Calculated properties

Hf1 Ni2 O6 Sn1 in R3
functional: DFT-PBE
mean electron effective mass: 2.32 electron masses

B2 CoFe, at 6 GPa
functional: DFT (LDA)
remark: without LO-TO splitting
highest zone-center phonon frequency: 249 cm⁻¹

Mg3Co2Ga7 in C2/c
functional: DFT-PBE
formation energy: -0.24 eV per atom

Cr1 H2 Sc1 in Pmmm, fixed ScVH2 cell
functional: DFT-PBEsol
density of states within about 0.2 eV of the Fermi level: 0.621 states/eV per atom
mean Fermi velocity: 2.718 10⁵ m/s
spin polarisation near the Fermi level: 10.00 %

N4 Nb2 Ta1 Ti1 in R-3m
functional: AM05
density of states within about 0.2 eV of the Fermi level: 0.418 states/eV per atom

cristobalite-type boron orthophosphate
functional: DFT-r2SCAN
lowest optical phonon at the zone centre (negative if imaginary): 238.2 cm⁻¹
mean electronic relative permittivity: 2.529
long-wavelength refractive index (mean over directions): 1.590
birefringence (extraordinary less ordinary index): 0.007
experiment: electronic permittivity = 2.7 (tetragonal I-4, single crystal, in the basal plane, 300 K, FTIR reflectivity), refractive index = 1.597 (high-cristobalite type, at 589 nm, mean index), size of the birefringence = 0.0056 (at 589 nm)

MgZn2O3 in Cmc21, +3% biaxial strain in the (001) plane
functional: PET-MAD-S 1.6 (machine-learned potential)
energy relative to the unstrained cell: 12.90 meV/atom
mean in-plane stress, positive in tension: 5.431 GPa

CsCl-type YZn
functional: DFT-PBE
remark: without LO-TO splitting
highest zone-center phonon frequency: 140 cm⁻¹

Zn2AsBr in P3m1
functional: PET-MAD-S 1.6 (machine-learned potential)
remark: without LO-TO splitting
highest zone-center phonon frequency: 280 cm⁻¹

Br4 Na2 Zn1 in Pnma
functional: PET-OMat-S (machine-learned potential)
volume: 31.4 Å³ per atom
experiment: volume = 29.81 Å³/atom (diffraction)

Fe3Co2Mn in P-3m1
functional: DFT-PBE
volume: 11.5 Å³ per atom

Co2 Ni1 S2 Sn2 in C2/m, (001)-plane biaxial strain: -2.25%
functional: DFT-PBE
net magnetic moment: 0.13 μB per atom

Ag1 Cd1 N1 in P63/mmc
functional: DFT-PBE
volume: 16.6 Å³ per atom

O4 Ta1 V1 in I-4m2
functional: LAK
density of states within about 0.2 eV of the Fermi level: 0.059 states/eV per atom
spin polarisation near the Fermi level: 99.70 %
largest spin moment on one atom: 1.885 μB

AgLiClBr in P3m1, +3% biaxial strain in the (10-10) plane
functional: DFT-PBE
theoretical band gap: 2.05 eV

B8 magnesium telluride, (10-10)-plane biaxial strain: -1%
functional: HSE06@PBE
theoretical band gap: 1.45 eV
experiment: unstrained MgTe (phase not stated): band gap = 3.49 eV

P4 S5 Se1 in Cm, at 2 GPa
functional: PBE+D3(BJ)
remark: without LO-TO splitting
highest zone-center phonon frequency: 429 cm⁻¹

marshite (cuprous iodide), (111)-plane biaxial strain: -1.5%
functional: GW (G0W0@PBEsol)
theoretical smallest direct gap: 2.167 eV
experiment: unstrained CuI (F-43m): band gap = 2.95 eV

Cu4 Ge1 O8 Si1 in P3m1
functional: DFT-PBEsol
density: 5.441 g/cm³
mean distance to the nearest neighbour: 1.809 Å
lattice constant a: 5.891 Å
lattice constant c: 4.903 Å
mean distance from the Cu site to its 6 nearest neighbours: 2.104 Å

Mo1 Re1 Se4 in P-6m2, at 1.5 GPa
functional: SCAN
density of states within about 0.2 eV of the Fermi level: 0.513 states/eV per atom

Ga1 In3 Se4 in I422, (110)-plane biaxial strain: -1.2%
functional: DFT-PBEsol
lattice constant a: 7.774 Å
lattice constant c: 6.612 Å
density: 6.069 g/cm³
mean distance to the nearest neighbour: 2.777 Å
shortest distance from Se to its first shell of neighbours: 2.612 Å
longest distance from Se to its first shell of neighbours: 2.617 Å

Ca1 Fe4 O7 in C2/c
functional: DFT-r2SCAN
largest spin moment on one atom: 3.980 μB

BaCaZr2O6 in Cmcm
functional: rigid-ion Morse (force field)
remark: without LO-TO splitting
highest zone-center phonon frequency: 919 cm⁻¹

B2 In1 N3 in C2/m
functional: rVV10
mean distance from the In site to its 3 nearest neighbours: 2.126 Å

Ba1 Ge3 O9 Sr2 in P4/mmm, under biaxial strain of +4.5% in the (110) plane, other dimensions fixed
functional: r2SCAN+D3(BJ)
density of states within about 0.4 eV of the Fermi level: 0.206 states/eV per atom

NiFe in Pm-3m
functional: WC
theoretical band gap: 0.00 eV

Co1 Mo2 Ni1 in Pmmm
functional: PW91
remark: doubtful
mean Fermi velocity: 3.207 10⁵ m/s

half-Heusler LiMgP in F-43m
functional: PET-OMat-S (machine-learned potential)
volume: 18.0 Å³ per atom

B4NPAs2 in Pmm2
functional: GFN1-xTB (tight binding)
lowest optical phonon at the zone centre (negative if imaginary): -309.8 cm⁻¹

Bi1 Li1 S4 Zn1 in I-4, at 0.5 GPa
functional: HSE06@PBE
theoretical smallest direct gap: 1.506 eV

Ge5 Si4 Sn1 in R3m, uniaxially strained by +0.8% along [0001]
functional: PET-OMAD-S (machine-learned potential)
volume: 22.7 Å³ per atom

Al5As3Sb2 in Imm2
functional: DFT-PBE
formation energy: -0.34 eV per atom